- La2Ge3Si (Fmmm): DFT-r2SCAN absorption of a small sphere in water (400 to 700 nm) 16 μm²/μm³, absorption of a small sphere in water (700 to 1350 nm) 5.6 μm²/μm³
- Rb$_2$ReBr$_4$F$_2$ (C2/m): r2SCAN+rVV10 energy of formation -1.71 eV per atom
- Fe4O3F5 (Cm): r2SCAN+U magnetisation 0.086 T
- C$_6$H$_{14}$Cl$_2$Na$_2$O$_9$S$_2$ (C2/c): r2SCAN+rVV10 mean Bader basin volume (Na) 8.1 Å³, mean Bader basin volume (H) 5.4 Å³, mean Bader basin volume (C) 7.7 Å³, mean Bader basin volume (O) 17.1 Å³, mean Bader basin volume (S) 5.0 Å³, mean Bader basin volume (Cl) 31.6 Å³
- Na$_2$Li$_2$SeS (P4mm): DFT-r2SCAN hole mass (in the ab plane) 0.74 m_e, hole mass (along c) 4.4 m_e
- SrPdBi (P$\bar{6}$m2): r2SCAN+rVV10 states at the Fermi level per eV per atom of its element (Sr 4d) 0.25, states at the Fermi level per eV per atom of its element (Pd 4d) 0.27, states at the Fermi level per eV per atom of its element (Bi 6s) 0.016, states at the Fermi level per eV per atom of its element (Bi 6p) 0.72
- Sr$_2$PdGa$_7$ (P$\bar{4}$m2): DFT-r2SCAN absorption of a small sphere in water (400 to 700 nm) 13 μm²/μm³, absorption of a small sphere in water (700 to 1350 nm) 6.3 μm²/μm³
- β-NaFeO$_2$: r2SCAN+U energy of formation -1.80 eV per atom [experimental value: formation enthalpy -698.3 kJ/mol (orthorhombic, 298 K)]
- Ca$_2$Mg$_6$Sn$_3$ (P$\bar{6}$2m), Sn-119 Mossbauer data: DFT-r2SCAN isomer shift against CaSnO3 or SnO2 (Sn) 1.91 mm/s, quadrupole splitting (Sn) -0.56 mm/s, field gradient Vzz (Sn) 6.35 ×10²¹ V/m², field gradient's asymmetry (Sn) 0.59
- MgCoF$_4$ (I$\bar{4}$2m): r2SCAN+U energy of formation -3.02 eV per atom
- NbMn$_6$Ge$_6$ (P6/mmm): DFT-r2SCAN energy of formation -0.19 eV per atom
- (H$_3$O)Fe(AsF$_6$)$_2$F (Pnma): r2SCAN+U+rVV10 nearest neighbours (H–O) 0.98 Å, nearest neighbours (H–F) 1.63 Å, nearest neighbours (As–F) 1.71 Å, nearest neighbours (Fe–F) 1.91 Å
- Y2Ir3Al9 (Cmcm): DFT-r2SCAN states at the Fermi level 0.31 per eV per atom
- Zr2MnIr (P4/mmm): DFT-r2SCAN electrons per atom (filled shells, Zr 4d) 3.1, band centre from the Fermi level (filled shells, Zr 4d) -2.39 eV, electrons per atom (filled shells, Mn 3d) 5.7, band centre from the Fermi level (filled shells, Mn 3d) -2.40 eV, electrons per atom (filled shells, Ir 5d) 8.0, band centre from the Fermi level (filled shells, Ir 5d) -3.39 eV
- LiNi2AtO6 (R3): r2SCAN+U electron mass (in the ab plane) 0.61 m_e, electron mass (along c) 0.62 m_e
- LaAl$_4$Cm$_3$O$_{12}$ (R32): DFT-r2SCAN nearest neighbours (Al–O) 1.90 Å, nearest neighbours (Cm–O) 2.38 Å, nearest neighbours (La–O) 2.45 Å
- Ti$_2$CrAg (P4/mmm): DFT-r2SCAN (remark: metallic, and in good metals electrons carry most of the heat) bulk over shear modulus 2.27, longitudinal sound speed 5.15 km/s, transverse sound speed 2.71 km/s, mean sound speed 3.03 km/s, Debye temperature 357 K, minimum lattice thermal conductivity 0.92 W/(m K)
- Y$_2$CuAl (Amm2): DFT-r2SCAN width of hyperbolic range 0.00 eV, mean interband ε2 from 800 to 2500 nm 36
- C5H9Cl2N3 (P21/c): r2SCAN+rVV10 electron mass (at 2° from c) 3.7 m_e, electron mass (along b) 5.7 m_e
- Cr$_4$Rh$_5$Ir$_4$ (I4/m): DFT-r2SCAN nearest neighbours (Cr–Rh) 2.63 Å, nearest neighbours (Cr–Ir) 2.66 Å
- NpTaO$_4$ (P2/c): r2SCAN+U net moment 0.00 μB per atom
- KCeF$_5$ (Immm): DFT-r2SCAN theoretical band gap 3.41 eV
- Y$_2$WO$_6$ (P4$_2$/mnm): DFT-r2SCAN theoretical least direct gap 3.09 eV, theoretical band gap with spin-orbit coupling 3.03 eV
- Ti$_8$MnPd$_3$ (P4/mmm): DFT-r2SCAN mean Bader basin volume (Ti) 13.0 Å³, mean Bader basin volume (Mn) 18.5 Å³, mean Bader basin volume (Pd) 21.7 Å³
- La2Pd3Ga5 (Ibam): DFT-r2SCAN reflectance (450 nm) 45 %, reflectance (550 nm) 48 %, reflectance (633 nm) 53 %, reflectance (650 nm) 55 %
- SrCaCuGe$_3$ (Fmmm): DFT-r2SCAN quadrupole coupling size (Ca) 0.050 MHz, highest NQR line (Ca) 0.010 MHz, field gradient Vzz (Cu) 4.13 ×10²¹ V/m², field gradient's asymmetry (Cu) 0.02, quadrupole coupling size (Cu) 22.0 MHz, highest NQR line (Cu) 11.0 MHz
- Tl2Hg3Se4 (C2/c): r2SCAN+rVV10 volume 27.7 Å³ per atom [experimental value: volume 27.26 Å³/atom (293 K, diffraction)]
- Rb$_5$Te$_2$Cl$_2$ (Cmce): r2SCAN+rVV10 net moment 0.11 μB per atom
- CaPtCu (Imma): DFT-r2SCAN colour CIELAB (L*) 79, colour CIELAB (a*) 3, colour CIELAB (b*) 1, colour CIELAB (C*) 3
- Au1 Se1 Te2 (C2/m): r2SCAN+rVV10 reflectance (450 nm) 81 %, reflectance (550 nm) 81 %, reflectance (633 nm) 82 %, reflectance (650 nm) 82 %
- Ba2 Eu1 O6 Ta1 (R-3): DFT-r2SCAN volume 15.5 Å³ per atom
- In$_2$SnBi (P4mm): r2SCAN+rVV10 electrons per atom (filled shells, In 5s) 1.4, band centre from the Fermi level (filled shells, In 5s) -4.45 eV, electrons per atom (filled shells, In 5p) 1.7, band centre from the Fermi level (filled shells, In 5p) -3.83 eV, electrons per atom (filled shells, Sn 5s) 1.7, band centre from the Fermi level (filled shells, Sn 5s) -6.47 eV